r2SCAN+rVV10 gives C8H18Br4Si2 (P-1) a mean atomic volume of 12.1 Å^3/atom. In experiments on it, the volume is 12.40 Å³/atom (293 K, diffraction).

DFT-r2SCAN gives LaRhGa$_{6}$ (P4/mmm) a hyperbolic bandwidth of 0.00 eV and an average interband ε₂ between 800 and 2500 nm of 42.

DFT-r2SCAN gives La$_{6}$Ga$_{11}$NbO$_{28}$ (C2) a formation energy of -2.73 eV/atom.

DFT-HSE06 predicts that Ba$_{2}$Pb$_{2}$Cu$_{2}$TaO$_{8}$Cl (P4/mmm) has a calculated energy band gap of 2.52 eV.